crystal; space group; case; lab value; theory; remark; result
SnInS2Br; P21/m; sheet, 2 layers; -; rev-vdW-DF2; -; ionization potential (IP) 6.33 eV
GeMgO3; P2_1/m; -; GeMgO3 (Pbca): optical gap 5.68 eV (polycrystal, 295 K, diffuse reflectance); r2SCAN+rVV10; -; theoretical band-gap energy 3.91 eV
BiSb2Te4; R-3m; sheet, 2 layers; -; HSE06+D3(BJ); -; density of states within about 0.2 eV of the Fermi energy 0.378 states/eV per atom
Ba3ClInSe4; I4/mcm; neutral vacant chlorine site, 36-atom simulation cell, with respect to the elemental phases; -; r2SCAN+rVV10; doubtful; defect formation energy 4.71 eV
RbCrSe2; R-3m; (11-20) surface, 7.6 Å film; -; optB88-vdW; -; net magnetic moment μ 0.75 μB/atom
Fe3Ir8; C2/m; (100) facet, slab thickness = 8.1 Å; -; HISS; -; net magnetic moment μ 1.24 μB/atom
BiNa2Rb; Fm-3m; (110) facet, slab thickness = 11.3 Å; -; r²SCAN; -; ionization potential (IP) 2.67 eV
Mo3Se7TaTe; P1; phosphorus incorporated on the selenium sublattice (site 1 of 7), 1 of 14 replaced; -; r2SCAN+D3(BJ); -; ΔE_sub 1.27 eV